Simulation summary

CaSrPBr (space group R3m) | rev-vdW-DF2 | V/N 28.9 A^3/atom
BaYNaTe3 (space group Cmcm) | DFT (PBEsol) (remark: without LO-TO splitting) | highest optical phonon frequency at Γ 238 cm-1
Sc7P3 (space group P63mc) | DFT (r2SCAN) | length of lattice vector a 8.968 Å | unit-cell edge length c 5.684 Å | ρ_calc 3.420 g/cc | mean nearest-neighbor separation 2.655 Å
MgB2GeO6 (space group No. 148) | r²SCAN+rVV10 | strong-absorption edge at α = 10 × 10⁴ cm⁻¹ 6.632 eV | reflectance R at λ = 589 nm 7.837 % | refractive index at 589 nm 1.778 | imaginary part of the refractive index at 589 nm 0.000 | refractive index at 193 nm 2.099 | imaginary part of the refractive index at 193 nm 0.100
Ca2LaBiO6 (calcium lanthanum bismuth oxide) (space group No. 148) | DFT (r2SCAN) | frequency of the lowest Γ-point optical mode (negative values denote imaginary frequencies) 126.6 cm-1
SnCd2S2Se (space group No. 107), +0.75% isotropic strain within the (110) plane | DFT (r2SCAN) | length of lattice vector a 4.013 Å | unit-cell edge length c 17.04 Å | ρ_calc 5.890 g/cc | mean nearest-neighbor separation 2.749 Å | shortest center-to-vertex distance in the Sn coordination polyhedron 2.724 Å | largest Sn–ligand distance in the first coordination shell 3.072 Å
Mg3Y3PtCuAl (space group No. 174) | DFT (r2SCAN) | reflectance R at λ = 589 nm 62.12 % | refractive index at 589 nm 2.332 | imaginary part of the refractive index at 589 nm 3.678 | refractive index at 193 nm 1.047 | imaginary part of the refractive index at 193 nm 1.965
monoclinic AgCNS, +1.5% [100] uniaxial strain | DFT (r2SCAN) | V/N 17.9 A^3/atom; vs experimental value: unstrained AgCNS (C2/c): volume = 17.71 Å³/atom (diffraction)
Cu-Pt-Ni compound Cu5PtNi2 (space group No. 139) | hybrid DFT (HSE06) | formation energy per atom 0.00 eV per atom
Fe-Pt-Ni compound FePt3Ni3 (space group No. 160) | EAM (force field) | frequency of the lowest Γ-point optical mode (negative values denote imaginary frequencies) 34.59 cm-1
C3H5Br5NNb (space group No. 33), in the unit cell of C3H5Cl5NNb | PET-MAD-S 1.6+D3(BJ) (machine-learned potential) (remark: without LO-TO splitting) | highest optical phonon frequency at Γ 3153 cm-1
Rb2TeCl4Br2 (space group No. 139), -1.6% [110] uniaxial strain | hybrid DFT (HSE06) | length of lattice vector a 7.474 Å | unit-cell edge length c 10.73 Å | ρ_calc 3.326 g/cc | mean nearest-neighbor separation 2.836 Å | shortest center-to-vertex distance in the Te coordination polyhedron 2.529 Å | largest Te–ligand distance in the first coordination shell 2.698 Å
MgRh4Al3 (space group Cmmm), +1.5% biaxial strain in the (001) plane | DFT (r2SCAN) | average DOS within approximately ±0.2 eV of the Fermi level 0.177 states/eV per atom | E_strained − E_unstrained 6.687 meV atom⁻¹ | ⟨σ∥⟩ (tension positive) 5.357 GPa
BaLaSe2F (space group No. 129) | hybrid DFT (HSE06) | length of lattice vector a 4.344 Å | unit-cell edge length c 15.10 Å | ρ_calc 5.280 g/cc | mean nearest-neighbor separation 2.768 Å
indium oxide (space group No. 12), pressure: 8 GPa | DFT (r2SCAN) | largest In–ligand distance in the first coordination shell 2.420 Å | relative volume variation -4.038 %
GeSi2 (space group P-3m1), +1.2% biaxial strain in the (0001) plane | GFN1-xTB (tight binding) | E_strained − E_unstrained 3.384 meV atom⁻¹ | ⟨σ∥⟩ (tension positive) 1.948 GPa
Sc-Ag-Ga compound ScAgGa (space group No. 189) | PET-OMat-S (machine-learned potential) | frequency of the lowest Γ-point optical mode (negative values denote imaginary frequencies) 78.21 cm-1
GaAl3BAs5 (space group No. 160), R3m-type order, 21% pairs of dissimilar atoms | PET-MAD-S 1.6+D3(BJ) (machine-learned potential) | bulk modulus B0 78 GPa
IAtCl2 (space group No. 2), pressure: 1 GPa | HSE06+D3 | V/N 34.2 A^3/atom
MoRuIrO6 (molybdenum ruthenium iridium oxide) (space group No. 164), P-3m1-type order, 33% pairs of dissimilar atoms | optPBE-vdW (remark: not the ground state; doubtful: it includes the strain energy of another functional's geometry) | formation energy per atom -1.16 eV per atom
Cr2OSBr2 (space group No. 59) | rVV10 | formation energy per atom -1.10 eV per atom
Ta8NiC4S8 (space group No. 166) | DFT (r2SCAN) | calculated energy gap 0.00 eV
Ir-Cu-Al compound IrCu4Al5 (space group No. 12) | DFT (r2SCAN) | ρ_calc 6.891 g/cc | mean nearest-neighbor separation 2.459 Å | length of lattice vector a 12.12 Å | b lattice parameter 4.047 Å | unit-cell edge length c 6.819 Å | cell angle beta (conventional cell) 123.1 deg
Ba6SiGeO2 (space group P4/mmm) | DFT (r2SCAN) | V/N 30.9 A^3/atom
white tin (tin) | optB86b-vdW | V/N 27.7 A^3/atom; vs experimental value: volume = 27.05 Å³/atom (diffraction)
Li-La-Pd compound LiLaPd (space group No. 189) | DFT (r2SCAN) | ρ_calc 6.194 g/cc | mean nearest-neighbor separation 2.883 Å | length of lattice vector a 7.462 Å | unit-cell edge length c 4.207 Å | average Li-site bond length (12 nearest neighbors) 3.136 Å
YSc2As3 (yttrium scandium arsenide) (space group No. 139), in the unit cell of YSc2Sb3 | PET-OMAD-S (machine-learned potential) | bulk modulus B0 36 GPa
Ba-Al-In compound Ba3Al2In4 (space group No. 12), pressure: 1.5 GPa | hybrid DFT (HSE06) | V/N 31.1 A^3/atom
RuFeCoGa (space group P4/nmm) | HSE03 | net magnetic moment μ 1.26 Bohr magnetons per atom
Pd-Ag-Cu compound Pd2AgCu3 (space group No. 139) | BEEF-vdW | V/N 14.5 A^3/atom
TiWCSi (space group No. 160), +2.4% isotropic strain within the (0001) plane | rSCAN | average DOS within approximately ±0.2 eV of the Fermi level 0.589 states/eV per atom | mean Fermi speed 3.498 10⁵ m/s
La2Ni4AuSi3 (lanthanum nickel gold silicide) (space group No. 115) | DFT (r2SCAN) | ρ_calc 7.880 g/cc | mean nearest-neighbor separation 2.527 Å | length of lattice vector a 4.155 Å | unit-cell edge length c 9.690 Å | average Au-site bond length (4 nearest neighbors) 2.508 Å